{"compound": "NaScZr2B5", "space_group": "P-3m1", "method": "r²SCAN", "mean atomic volume [Å3/atom]": 13.2}
{"compound": "Th3Ni3Sb4", "space_group": "I-43d", "method": "r²SCAN", "mean atomic volume [Å3/atom]": 22.3}
{"compound": "NdSmAl2O6", "space_group": "R32", "method": "r²SCAN", "mean atomic volume [Å3/atom]": 10.5}
{"compound": "Ti3Al", "space_group": "P63/mmc", "method": "r²SCAN", "mean atomic volume [Å3/atom]": 16.6, "experimental value": "volume 16.72 Å³/atom (300 K, diffraction)"}
{"compound": "Mg3HfTa6O20", "space_group": "P2/c", "method": "HSE06", "mean atomic volume [Å3/atom]": 11.4}
{"compound": "Ir3Sn4I2", "space_group": "P-3m1", "method": "r²SCAN", "mean atomic volume [Å3/atom]": 26.0}
{"compound": "NiMo2O7", "space_group": "P-3", "method": "r²SCAN+U+rVV10", "mean atomic volume [Å3/atom]": 12.4}
{"compound": "Ru2MnIn", "space_group": "Fm-3m", "method": "r²SCAN", "mean atomic volume [Å3/atom]": 14.9}
{"compound": "Ta6W5Pb2", "space_group": "I4/mmm", "method": "r²SCAN", "mean atomic volume [Å3/atom]": 19.1}
{"compound": "ordered Mg0.2Cd0.2Zn0.6O", "space_group": "Pna21", "method": "HSE06", "mean atomic volume [Å3/atom]": 12.7}
{"compound": "Bi3Ge3O11", "space_group": "Pn-3", "method": "r²SCAN", "mean atomic volume [Å3/atom]": 11.3}
{"compound": "TlCuS", "space_group": "Cmcm", "method": "r²SCAN+rVV10", "mean atomic volume [Å3/atom]": 24.4}
{"compound": "ZnBeO2", "space_group": "Pna21", "method": "r²SCAN", "mean atomic volume [Å3/atom]": 9.0}
{"compound": "SbO2F", "space_group": "C2/c", "method": "HSE06", "mean atomic volume [Å3/atom]": 12.8}
{"compound": "Mn3Rh4PdAgIn3", "space_group": "P4/nmm", "method": "r²SCAN", "mean atomic volume [Å3/atom]": 15.9}
{"compound": "FeV3N4", "space_group": "P63/mmc", "method": "r²SCAN", "mean atomic volume [Å3/atom]": 8.5}
{"compound": "TlHf3Te2", "space_group": "P4/mmm", "method": "r²SCAN+rVV10", "mean atomic volume [Å3/atom]": 25.1}
{"compound": "Ta2Re2C2N", "space_group": "P63/mmc", "method": "r²SCAN", "mean atomic volume [Å3/atom]": 11.3}
{"compound": "fluorite-type manganese difluoride", "method": "r²SCAN", "mean atomic volume [Å3/atom]": 11.4, "experimental value": "MnF2 (P42/mnm): volume 13.11 Å³/atom (diffraction)"}
{"compound": "AgGa(CO3)2", "space_group": "R-3", "method": "r²SCAN+rVV10", "mean atomic volume [Å3/atom]": 10.5}
{"compound": "LiGaNb2O4", "space_group": "P63/mmc", "method": "r²SCAN", "mean atomic volume [Å3/atom]": 10.8}
{"compound": "TaW7", "space_group": "P4/mmm", "method": "r²SCAN", "mean atomic volume [Å3/atom]": 16.1}
{"compound": "LiMoO2", "space_group": "P-1", "method": "r²SCAN", "mean atomic volume [Å3/atom]": 9.2}
{"compound": "barium monogermanide (BaGe)", "space_group": "P21/c", "method": "r²SCAN", "mean atomic volume [Å3/atom]": 32.7, "experimental value": "BaGe (Cmcm): volume 32.45 Å³/atom (diffraction)"}